Simulation summary

Formula & Space group & System & Functional & Remark & Result & experiment \\
\hline
Ga$_2$GeTe & I$\bar{4}$2d, no. 122 & - & r2SCAN & - & lattice thermal conductivity in its best direction at 300 K by the Boltzmann equation in r2SCAN 10.12 W/(m K) & - \\
Lu-Fe-Al compound LuFe$_2$Al$_{10}$ & Cmcm, no. 63 & - & r2SCAN & - & shear modulus 77 GPa; Young's modulus 191 GPa & - \\
Cs2AgGaF6 (cesium silver gallium fluoride) & R-3m & - & HSE06+D3 & - & magnetic moment 0.00 μB/atom & - \\
2H-silver aluminum oxide & - & - & HSE06 & - & highest vibration at Γ, without the longitudinal shift, in HSE06 819 cm⁻¹; scattering efficiency of the strongest Raman line above 50 cm⁻¹ in HSE06 234.7 10⁻⁹ per cm and steradian; scattering efficiency of all the Raman lines above 50 cm⁻¹, longitudinal ones aside, in HSE06 253.9 10⁻⁹ per cm and steradian; share of the strongest Raman line in the spectrum's area, in HSE06 92 %; frequency of the strongest Raman line in HSE06 716 cm⁻¹ & AgAlO2 (3-layer polytype, R-3m): highest zone-centre phonon = 711 cm⁻¹ (powder, Raman) \\
CdGaSbS & R3m, no. 160 & - & HSE06 & - & lattice thermal conductivity along a at 300 K by the Boltzmann equation in HSE06 11.95 W/(m K); lattice thermal conductivity along b at 300 K by the Boltzmann equation in HSE06 11.95 W/(m K); lattice thermal conductivity along c at 300 K by the Boltzmann equation in HSE06 10.78 W/(m K); free path beyond which half of the heat is carried at 300 K by the Boltzmann equation in HSE06 156.7 nm; mean lattice thermal conductivity with one isotope of each element at 300 K by the Boltzmann equation in HSE06 11.79 W/(m K); share of the heat-carrying phonons' scattering that is by four-phonon collisions at 300 K by the Boltzmann equation in HSE06 15.1 % & - \\
Pr-Zn-Al compound Pr$_2$Zn$_7$Al & P$\bar{4}$m2, no. 115 & - & PBEsol & - & formation energy -0.35 eV/atom & - \\
Cd$_2$Mn$_3$O$_8$ (cadmium manganese oxide) & C2/m, no. 12 & (100) surface plane & r2SCAN+U & - & ionization potential 5.12 eV & - \\
Ti-Mo-Al compound TiMoAl$_6$ & P4/mmm, no. 123 & (110) surface plane & r2SCAN & - & work function 4.12 eV & - \\
Cu2MnSe4 & Imma & - & r2SCAN & - & largest atomic moment 3.31 μB; magnetisation 0.23 T; size of the spin polarisation at Fermi level 29 %; lead of parallel spins over the best other order 17 meV per magnetic atom & - \\
MgZn$_2$Se$_3$ (magnesium zinc selenide) & Cc, no. 9 & - & DD-r2SCANH with spin-orbit coupling & - & excess of the least direct gap over the band gap by DD-r2SCANH 0.00 eV & - \\
CeOs$_2$RhB$_2$ (cerium osmium rhodium boride) & Cmmm, no. 65 & - & r2SCAN & - & volume 13.4 Å³/atom & - \\
ordered Mg$_{0.2}$Hg$_{0.8}$Se (100) surface & I$\bar{4}$, no. 82 & - & r2SCAN+rVV10 & - & ionization potential 5.64 eV & - \\
HfSnO$_4$ (hafnium tin oxide) & P2/c, no. 13 & - & HSE06 & - & computed least direct gap 5.33 eV & - \\
Li$_2$TiO$_3$ (lithium metatitanate) & C2/m, no. 12 & (021) surface plane & r2SCAN & - & surface energy 0.94 J/m2 & - \\
SrV2O6 & Pnma & - & r2SCAN+DMFT at 600 K with no U on the anions, paramagnetic, at long wavelengths & - & long-wave refractive index by DMFT 2.245 & - \\
SnVO4 & I41md & temperature: 300 & Boltzmann equation in r2SCAN+U & - & mean width of the phonons, as a share of their frequency, in r2SCAN+U at 300 K 4.2 %; share of the lattice thermal conductivity that is tunnelling between modes in r2SCAN+U at 300 K 15.58 % & - \\
Sc$_3$Bi$_2$Se (scandium bismuth selenide) & Fddd, no. 70 & - & r2SCAN, from the Fermi surface & - & mean plasma frequency 3.05 eV & - \\
Ti$_2$InC MAX phase & - & - & r2SCAN & - & density 6.13 g/cm³; energy above competing phases -40 meV/atom; states at Fermi level 0.28 per eV per atom & density = 6.2 g/cm³ (theoretical density from lattice parameters) \\
Hf$_3$SiO$_8$ & P$\bar{4}$3m, no. 215 & - & r2SCAN+rVV10 & - & formation energy -3.63 eV/atom & - \\
HfZr9In2 & P4/mmm & - & r2SCAN & - & shear modulus 49 GPa; Young's modulus 126 GPa & - \\
WMn$_3$B$_4$ (tungsten manganese boride) & Pm, no. 6 & - & r2SCAN & - & computed band gap 0.00 eV & - \\
CaBiTaO$_5$ (calcium bismuth tantalum oxide) & Pbca, no. 61 & (011) surface plane & r2SCAN & perhaps lowered by a distortion & surface energy 0.89 J/m2 & - \\
Hf$_2$ZrO (hafnium zirconium oxide) & P6$_3$/mmc, no. 194 & - & r2SCAN & - & shear modulus 71 GPa; Young's modulus 183 GPa & - \\
tetragonal yttrium pyrogermanate & - & - & HSE06 & - & computed band gap 5.83 eV & - \\
CaAg$_2$Ge$_2$ (calcium silver germanide) & I4/mmm, no. 139 & (112) surface plane & r2SCAN & - & work function 4.27 eV & - \\
SnS (tin(II) sulfide) & Pnma, no. 62 & temperature: 300 & Boltzmann equation in PET-MAD, on a structure that the potential relaxed and DFT didn't & - & mean lattice thermal conductivity at 300 K by the Boltzmann equation in a learned potential 2.27 W/(m K); lattice thermal conductivity in its best direction at 300 K by the Boltzmann equation in a learned potential 4.04 W/(m K); lattice thermal conductivity in its worst direction at 300 K by the Boltzmann equation in a learned potential 0.96 W/(m K); ratio of the best direction's lattice thermal conductivity to the worst's at 300 K by the Boltzmann equation in a learned potential 4.21; mean lattice thermal conductivity with one isotope of each element at 300 K by the Boltzmann equation in a learned potential 2.31 W/(m K); mean width of the phonons, as a share of their frequency, at 300 K by the Boltzmann equation in a learned potential 2.42 % & thermal conductivity = 2.42 W/(m K) (single crystal, 300 K, light flash and DSC) \\
Hf-Tc-Ir compound Hf$_2$TcIr & Fm$\bar{3}$m, no. 225 & (331) surface plane & r2SCAN & - & work function 4.05 eV & - \\
YTaC$_2$ (yttrium tantalum carbide) & R$\bar{3}$m, no. 166 & - & Meep, on r2SCAN & - & wire-grid extinction ratio at 365 nm 18.1 dB; wire-grid transmittance at 365 nm 66 % & - \\
ordered RuSe$_{0.5}$S$_{1.5}$ & P2$_1$, no. 4 & - & r2SCAN's bands fitted to HSE06's (with spin-orbit coupling) & - & band gap of the bands used, in HSE06 with spin-orbit coupling 1.43 eV & - \\
ordered Cd$_{0.8}$Zn$_{0.2}$Se & R3m, no. 160 & - & r2SCAN+rVV10 & - & bulk modulus 56 GPa & - \\
La3AlO6 & Cmc21 & - & r2SCAN & - & volume 15.6 Å³/atom & - \\
MnTiSe$_4$ (manganese titanium selenide) & P$\bar{3}$m1, no. 164 & (0001) surface plane & r2SCAN & - & surface energy 0.04 J/m2 & - \\